First-principles data

| compound | symmetry | system | method | remark | calculated band gap [eV] | expt. |
|---|---|---|---|---|---|---|
| AlB2 | P6/mmm, hexagonal | +3.6% shear deformation between [11-20] and [1-100] | DFT (r2SCAN) | - | 0.00 | - |
| Sb2TeSeS | C2/m | - | HSE06+D3(BJ) | - | 0.25 | - |
| BiInSn | P-43m, cubic | - | DFT (LDA) | - | 0.00 | - |
| BeBiPSn | Cc, monoclinic | - | hybrid DFT (HSE06) | - | 0.39 | - |
| CaF6Re | R-3, rhombohedral | -2.4% [0001] uniaxial strain | DFT (r2SCAN) | doubtful: it relaxed to a cell whose proportions differ from the given one's by over 8% | 2.64 | - |
| MoSe3 | P21/c, monoclinic | - | SOGGA11 | - | 0.00 | - |
| Ba3Ga3O14SbSi2 | P321, trigonal | - | GW (G₀W₀@r²SCAN) | - | 6.08 | - |
| Br3V | C2/m, monoclinic | magnetic moments reversed on every other (001) plane | rVV10 | - | 0.00 | - |
| chalcopyrite MgP2Si | I-42d, tetragonal | -4.5% strain along [110], no Poisson relaxation | QSGW | - | 2.20 | unstrained MgP2Si (chalcopyrite, I-42d): band gap = 2.03 eV (298 K, pseudodirect, E perpendicular to c, photoconductivity) |
| CFe2Ge2HfY | Cm, monoclinic | at a pressure of 7.5 GPa | DFT (PBEsol) | - | 0.00 | - |
| Cu8V | I4/mmm, tetragonal | - | WC | not the ground state | 0.00 | - |
| GaGe2NiO6 | R3, rhombohedral | fixed NiGaPb2O6 cell | PBEsol+DMFT | - | 0.00 | - |
| AgS2TaO7 | Cmcm | -1.6% biaxial strain in the (100) plane | optB88-vdW | - | 2.15 | - |
| Nb2Si6Ta | I212121, orthorhombic | I212121 configuration, 33% heteroatomic pairs | hybrid DFT (HSE06) | - | 0.00 | - |
| B2 BiLa | - | - | hybrid DFT (HSE06) | - | 0.00 | BiLa (NaCl type, Fm-3m): band gap = 0 eV (a metal, no gap) |
| wolframite-type GaO4Ta | - | (010) in-plane biaxial strain of +2%, no out-of-plane cell relaxation | DD-RSH-CAM | - | 6.18 | unstrained GaO4Ta (P2/c): band gap = 4.61 eV (powder, diffuse reflectance) |
| Br5Lu2 | P21/m, monoclinic | - | r²SCAN+SOC | - | 0.00 | - |
| BaGaLi2 | R-3m, rhombohedral | fixed BaCu2Ga cell | hybrid DFT (HSE06) | - | 0.00 | - |
| C3H9ClSi | P21/m, monoclinic | at a pressure of 0.5 GPa | HSE06+D3 | - | 7.38 | - |
| Pr2O2S | P-3m1 | +1.5% biaxial strain in the (11-20) plane, other dimensions held | DFT (PBEsol) | - | 0.00 | - |
| rhombohedral Bi2Se3 | R-3m, rhombohedral | - | HSE06+D3 | - | 0.92 | band gap = 0.27 eV (tetradymite, 298 K) |
| B2Nb | R-3m, rhombohedral | - | hybrid DFT (HSE06) | - | 0.00 | B2Nb (AlB2 type, P6/mmm): band gap = 0 eV (a metal, no gap) |
| GeHfPt | Pnma, orthorhombic | fixed WPtGe cell | r²SCAN+SOC | - | 0.00 | - |
| LiNaNiO2Rb | I-4m2, tetragonal | - | hybrid DFT (HSE06) | doubtful: the run may have ended in a false, metastable or unconverged electronic or spin state | 0.00 | - |